Experimentally, MgSe (F-43m) has a band gap of 4.0 eV (zincblende). When zinc-blende MgSe [F-43m] is calculated with HSEsol, the calculated band gap is 3.50 eV.
In experiments on BeO (P63mc) at ambient pressure, the band gap is 10.6 eV. We ran DFT-HSE06 on beta-BeO (at 2.5 GPa) and found that its calculated band gap is 9.17 eV.
When FeGe2 (I4/mcm) at ambient pressure is measured, the band gap is 0 eV (metallic, no gap). We ran DFT-HSE06 on CuAl2-type FeGe₂ (at 6 GPa) and found that its calculated band gap is 0.00 eV.
When trigonal CdCo₂Ge₂ [P-3m1] is calculated with DFT-r2SCAN, the calculated band gap is 0.00 eV.
We ran DFT-HSE06 on CaPbHf2O6 [Imm2] (+3% biaxial strain in the (100) plane) and found that its calculated band gap is 4.31 eV.
Measurements on unstrained CuGeO3 (orthorhombic chain germanate, Pmma) find a band gap of 3.5 eV (optical absorption). When orthorhombic CuGeO3 [Pmma] (-1% uniaxial strain along [010]) is calculated with DFT-r2SCAN (remark: not the ground state), the calculated band gap is 0.96 eV.
When cubic PtN₂ [Pa-3] (-0.75% uniaxial strain along [001]) is calculated with DFT-HSE06, the calculated band gap is 2.48 eV.
When rhombohedral Zn₄CdS₃Te₂ [R3m] is calculated with WC, the calculated band gap is 0.35 eV.
When tetragonal TiW₂Ta₂ [I4mm] is calculated with DFT-PBEsol, the calculated band gap is 0.00 eV.
We ran MN12-SX on monoclinic RuPSe [P2₁/c] and found that its calculated band gap is 0.89 eV.
We ran DD-r2SCANH on LaAlSeS [Pm] and found that its calculated band gap is 1.34 eV.
We ran r2SCAN+SOC on orthorhombic Pb₃Si₂C₃ [Fmm2] and found that its calculated band gap is 0.00 eV.
When RuTi (B2, Pm-3m) is measured, the band gap is 0 eV (a metal, no gap). When tetragonal RuTi [P4/mmm] is calculated with HISS, the calculated band gap is 0.00 eV.
When unstrained K2TeBr6 (P21/c) is measured, the optical gap is 2.17 eV (optical). We ran DFT-HSE06 on K2TeBr6 [I4/m] (on the lattice of Rb2TeBr6) and found that its calculated band gap is 2.98 eV.
We ran SCAN on orthorhombic Pb₃BaSe₄ [Cmmm] and found that its calculated band gap is 1.07 eV.
When SnGe3C2 [P3m1] (-0.8% biaxial strain in the (0001) plane) is calculated with DFT-HSE06, the calculated band gap is 0.00 eV.
When trigonal Sn₃Ti₂S₁₀ [P-3m1] (on the lattice of Hf2Sn3S10) is calculated with rVV10, the calculated band gap is 0.42 eV.
We ran DD-RSH-CAM on tetragonal zircon VBiO₄ and found that its calculated band gap is 4.57 eV.
When SrPbSe2 [P4/mmm] is calculated with DFT-PBEsol, the calculated band gap is 0.74 eV.
We ran DFT-HSE06 on orthorhombic MnEuSbF [Pmmn] (at 3 GPa) and found that its calculated band gap is 1.12 eV.
We ran DD-RSH-CAM+SOC on triclinic TlClBr₂ [P1] and found that its calculated band gap is 3.43 eV.
When orthorhombic Ir₂LaB₂N [Fmmm] is calculated with HISS, the calculated band gap is 0.00 eV.
We ran r2SCAN+D4 on tetragonal Ga₄InAgS₄Se₄ [P-42m] and found that its calculated band gap is 0.81 eV.
We ran DFT (LDA) on Cs2AgAuTe2 [P-6m2] (+1% uniaxial strain along [0001]) and found that its calculated band gap is 0.00 eV.
When tetragonal SnBaN₂ [I-42d] is calculated with RS-DDH, the calculated band gap is 2.62 eV.
Measurements on unstrained ZnS (2H, P63mc) find a band gap of 3.91 eV (2 K, gap at Gamma). We ran DFT-r2SCAN on wurtzite ZnS (+2% biaxial strain in the (10-10) plane) and found that its calculated band gap is 2.53 eV.
Experimentally, ZnO (P63mc) has a band gap of 3.2 eV (wurtzite). We ran DD-r2SCANH on wurtzite ZnO and found that its calculated band gap is 2.80 eV.
We ran DFT-HSE06 on trigonal Zn₂NaRbP₂ [P-3m1] and found that its calculated band gap is 1.59 eV.
When monoclinic CuIr₂Ba [Cm] is calculated with DFT-HSE06, the calculated band gap is 0.00 eV.
When tetragonal AuV [P4/nmm] (on the lattice of TiAu) is calculated with LAK, the calculated band gap is 0.00 eV.
We ran DFT-PBEsol on B4P2AsSb [P-4m2] and found that its calculated band gap is 0.56 eV.
When ScInS2 [R-3m] is calculated with TASK, the calculated band gap is 1.08 eV.